Simulation summary

Co₃Cu intermetallic in P6̄m2, No. 187, -0.8% biaxial strain in the (0001) plane / GGA-PBEsol / computed E_gap: 0.00 eV
Mg₂CdBN₃ in P6₃/mmc, No. 194, on the lattice of Mg2ZnBN3 / GGA-PBEsol / computed E_gap: 0.00 eV
yttrium cobalt copper oxide Y₂CoCuO₆ in R3̄, No. 148 / HSE06 (remark: doubtful) / computed E_gap: 1.88 eV
AgHgSI in Pmma, No. 51 / HSE06 / computed E_gap: 2.28 eV
Mg₅RhCu intermetallic in P4/mmm, No. 123, on the lattice of Mg5RhAg / HSE06 / computed E_gap: 0.00 eV
Zr₂Co₂Cu intermetallic in C2/c, No. 15 / HISS / computed E_gap: 0.00 eV
MgGeO₂ in I4mm, No. 107 / rev-vdW-DF2 / computed E_gap: 1.58 eV
cubic TiAl₃, -3% uniaxial strain along [110] / r²SCAN / computed E_gap: 0.00 eV [observed: unstrained TiAl3 (phase not stated): band gap 0 eV (metallic, no gap)]
KAsH4 in C2 / DD-r2SCANH / computed E_gap: 3.79 eV
chalcopyrite AgAlS₂ / HSE12 / computed E_gap: 3.56 eV [observed: band gap 3.13 eV (chalcopyrite)]
Mn₁₃CoIr₂ intermetallic in P4/mmm, No. 123 / vdW-DF2 (remark: doubtful) / computed E_gap: 0.00 eV
Al₂In₄N₃As₃ in Amm2, No. 38 / HSE06+D3(BJ) / computed E_gap: 0.00 eV
Mg2Zn4Se5S in P1 / TASK / computed E_gap: 3.21 eV
cadmium tin selenide Cd₄SnSe₅ in R3̄m, No. 166 / TPSS / computed E_gap: 0.00 eV
rubidium thallium iodide RbTl₃I₄ in Cmmm, No. 65 / DSH / computed E_gap: 3.75 eV
palladium copper germanide Pd₂CuGe in Fm3̄m, No. 225 / HSE12s / computed E_gap: 0.00 eV
Pb2HgZn2Te5 in R3m / HSE06 / computed E_gap: 0.80 eV
CoNi₂Pd intermetallic in P4/mmm, No. 123, +2% biaxial strain in the (001) plane, other dimensions held / PBEsol+DMFT / computed E_gap: 0.00 eV
Hf₂Zr₂Se₇Te in Pm, No. 6, +1.5% uniaxial strain along [100] / r2SCAN+D3(BJ) (remark: doubtful: the gap is so narrow that the bands may be crossed or inverted) / computed E_gap: 0.14 eV
ScOI in C2/m, No. 12, -2% biaxial strain in the (100) plane / HSE06+D3 / computed E_gap: 3.04 eV
Ca₂LaYAl₄Si₄ in C2/m, No. 12 / HSE06 / computed E_gap: 0.00 eV
HoLa₂O₄Cl in P4/mmm, No. 123 / r²SCAN / computed E_gap: 2.55 eV
Ba₂Au₂Te₂Se in C2/m, No. 12 / PBEsol+D3 / computed E_gap: 0.71 eV
C2H8FN4O4P in Cc / PBEsol+D3 / computed E_gap: 5.03 eV
CsK2Ag3C6 in C2/m, on the lattice of RbK2Ag3C6 / r²SCAN / computed E_gap: 2.61 eV
zirconium boride ZrB₁₂ in Fm3̄m, No. 225, +1.2% biaxial strain in the (111) plane / r2SCAN+rVV10 / computed E_gap: 0.00 eV [observed: unstrained ZrB12 (Fm-3m): band gap 0 eV (a metal, no gap)]
ZrSiS₄ in I4₁/amd, No. 141 / PBEsol0 / computed E_gap: 3.17 eV
SnGe₅SeTe₅ in Pm, No. 6 / r²SCAN / computed E_gap: 0.56 eV
TiZnAl intermetallic in P6₃/mmc, No. 194, +1% uniaxial strain along [1-100] / GGA-PBEsol / computed E_gap: 0.00 eV
InGa₃N₃Sb in Cm, No. 8 / r2SCAN+D4+SOC / computed E_gap: 0.00 eV
C₁₈H₁₂AuS₁₂ in P1̄, No. 2 / HSE06+D3(BJ) / computed E_gap: 0.00 eV
SnGe₃STeSe₂ in Aem2, No. 39 / mBEEF (remark: doubtful: the cells may differ in a second way, such as a distortion that only some of them made, so their differences needn't come from the stated change) / computed E_gap: 0.00 eV